DFT results

## calcium iron oxide (CaFe2O4) (space group Fd-3m)
r2SCAN+U results
shear modulus: 39 GPa
Young's modulus E: 108 GPa

## Ag8Hg3Ge4OsTe8S8 (space group P1)
r2SCANh results
enthalpy of formation: -0.14 eV per atom

## sulvanite Cu3TaS4
hybrid DFT (HSE06) results
calculated bandgap energy: 2.98 eV
observed: optical gap = 2.7 eV (at an unstated temperature, by optical absorption)

## scandium zirconium telluride (Sc2ZrTe4) (space group C2/m)
DFT (r2SCAN) results
calculated bandgap energy: 0.00 eV

## Rb2NaZn2H5C4O14 (space group P21/c)
DFT (r2SCAN) results
V/N: 11.1 Å³/atom
observed: volume = 11.19 Å³/atom (diffraction)

## ScRh18Zn10B8 (space group P4/mbm)
DFT (r2SCAN) results
calculated density: 9.65 g/cm3
decomposition energy (negative if stable): 51 meV atom⁻¹
cohesive energy per atom: 4.98 eV per atom
Fermi-level density of states: 0.23 per eV per atom

## ordered Mg1.5Hg0.5Rh (space group P-3m1)
DFT (r2SCAN) results
calculated bandgap energy: 0.00 eV

## cobalt aluminum silicide (Co4Al3Si) (space group P4/mmm)
DFT (r2SCAN) results
root mean square Fermi velocity: 5.37 10⁵ m/s

## alpha-La2S3
HSE06+D3 results
V/N: 23.9 Å³/atom
observed: volume = 25.78 Å³/atom (diffraction)

## W2N3 (space group Cm), (011) surface
r2SCAN+rVV10 results
γ_surf: 2.74 J m-2

## Mn-Pd compound Mn3Pd7 (space group C2/m), (10-1) face
DFT (r2SCAN) results
γ_surf: 1.79 J m-2

## andalusite-type Al2GeO5
r2SCAN, without spin-orbit coupling, over all directions results
CBM effective mass: 0.43 m_e

## radium lanthanum oxide (Ra3LaO4) (space group C2/m)
DFT (PBEsol) results
K0: 73 GPa

## WAl15Sb12As4 (space group R3m)
r2SCAN+rVV10 results
enthalpy of formation: -0.18 eV per atom

## neodymium cobalt germanide (NdCo2Ge2) (space group I4/mmm), (001) face
RPBE results
DFT-RPBE adsorption energy Ead of molecularly adsorbed CO2: -1.73 eV

## lanthanum oxide (La2O) (space group R-3m), (01-12) face
DFT (r2SCAN) results
γ_surf: 0.60 J m-2

## cadmium zinc telluride (Cd2ZnTe3) (space group Cc)
HSE06 with spin-orbit coupling results
HSE06 band-gap energy (SOC included): 1.46 eV
HSE06 spin-splitting energy ΔE at the VBM: 0.000 meV
linear-in-k spin-splitting parameter of the valence band edge from HSE06: 0.04 eV Å
Rashba contribution to the spin texture at the valence band edge (HSE06): 0.00 %
CBM spin splitting (HSE06): 0.000 meV
HSE06 linear spin-splitting constant α_CBM: 0.01 eV Å

## AlSiCN (space group Pmc21)
hybrid DFT (HSE06) results
calculated bandgap energy: 2.85 eV

## barium gold gallium germanide (BaAuGa2Ge) (space group I4mm)
DFT (r2SCAN) results
calculated density: 8.00 g/cm3
decomposition energy (negative if stable): -22 meV atom⁻¹
cohesive energy per atom: 3.59 eV per atom
Fermi-level density of states: 0.33 per eV per atom

## CdAs2 (space group P21/c)
r2SCAN+rVV10 results
enthalpy of formation: -0.11 eV per atom
observed: CdAs2 (I4122): formation enthalpy = -17.6 kJ/mol (298.15 K)

## Fe3CrV4O16 (space group C2)
r2SCAN+U results
largest atomic magnetic moment: 3.94 Bohr magnetons
magnetization: 0.00 T
energy by which FM order is favored over the best competing order: -14 meV per magnetic atom

## SbSiTe3 (space group R-3), start: r²SCAN
GW (G₀W₀@r2SCAN) results
calculated bandgap energy: 0.78 eV
observed: band gap = 0.6 eV (powder, optical absorption edge)

## Ga2TeS2 (space group I41md), neutral S vacancy, S-rich
r2SCAN+rVV10 results
E_form: 2.64 eV

## sodium chromium oxide (NaCr3O8) (space group C2/m), (001) face
the study of adsorption in HSE06 (starting from r2SCAN's structures) results
ΔE_ads(OH) at the HSE06 level: 2.64 eV